The (100) surface of In4GaP4As (I-4m2, No. 119) (4.1 Å thin film) was studied in r²SCAN, where its ionization potential (IP) equals 5.37 eV.

Hf substituting for Sn in strontium orthostannate (Sr2SnO4) (P42/ncm, No. 138) (substitution level 1/4) was studied in HSEsol, where its calculated widest DOS gap near the Fermi level E_F equals 4.947 eV and its calculated energy gap between occupied and unoccupied states equals 4.947 eV. As measured, undoped Sr2SnO4 (Cmce) has an optical gap of 4.6 eV (roughly, at an unstated temperature, by optical absorption).

A neutral O vacancy (site 2 of 5) in CdZn7O8 (Pmm2) (32-atom cell, from the pure elements) was studied in MACE-MPA-0 (machine-learned potential), where its E_f equals 4.30 eV.

La3RhAl3Ge2 (P-62m, No. 189) was studied in r2SCAN+D3(BJ)-ATM+SOC, where its near-Fermi-level density of states (DOS, window half-width ≈ 0.2 eV) equals 0.330 states/eV per atom.

RhPt4 (I4/m) was studied in SOGGA, where its near-Fermi-level density of states (DOS, window half-width ≈ 0.2 eV) equals 1.897 states/eV per atom.

The (001) surface of Ca3TaN3 (Cmcm, No. 63) (5.1 Å thin film) was studied in HISS, where its calculated energy band gap equals 1.73 eV.

The (001) surface of CuWO4 (P21/c) (10.5 Å film) was studied in r²SCAN (remark: not the ground state; doubtful: two programs disagree under PBEsol), where its specific surface energy equals 0.52 J m⁻².

Within optPBE-vdW, a neutral Pt vacancy in Co2PtNi3 (C2/m) (36-atom cell, from the pure elements) (remark: doubtful: it includes the strain energy of another functional's geometry) is found to have an E_f of 1.28 eV.

Within r2SCAN+D3(BJ), Sn3TeSe8 (R-3m) is found to have a cell parameter a of 7.702 Å, a cell parameter along the c axis of 18.88 Å, a density of 5.730 g/cm³, an average nearest-neighbor distance ⟨d_NN⟩ of 2.723 Å and a mean interlayer d-spacing of 6.293 Å.

Within rMS-RPBEl, a film, in (110) orientation, of LiNi2Si (about 10 Å thick, with magnesium in place of the outermost lithium) is found to have an E_vac − E_F of 3.68 eV.

Within PBEsol+SOC, Co4Ni (I4/m) is found to have a near-Fermi-level density of states (DOS, window half-width ≈ 0.2 eV) of 1.052 states/eV per atom, a largest atomic spin magnetic moment of 1.611 μ_B and a largest single-atom μ_orb (magnitude) of 0.068 μ_B.

NbMoSi (P-62m) was studied in GGA-PBEsol, where its lowest zone-center optical phonon frequency (negative if imaginary) equals 125.8 cm-1.

Within AM05, Hg substituting for Ga in Y2CuGa (P4/mmm, No. 123) (substitution level 1/8) is found to have a near-Fermi-level density of states (DOS, window half-width ≈ 0.4 eV) of 0.763 states/eV per atom.

La2TaIr3Si4 (P-4m2, No. 115) was studied in MS1, where its near-Fermi-level density of states (DOS, window half-width ≈ 0.4 eV) equals 0.563 states/eV per atom.

Within MACE-MPA-0 (machine-learned potential), Cd substituting for Cu in LaNi4Cu (F-43m) (1 in 4) is found to have a substitutional energy of -0.44 eV.

CdZn4SeTe4 (Cm, No. 8) was studied in LAK, where its calculated widest DOS gap near the Fermi level E_F equals 1.072 eV and its calculated energy gap between occupied and unoccupied states equals 1.072 eV.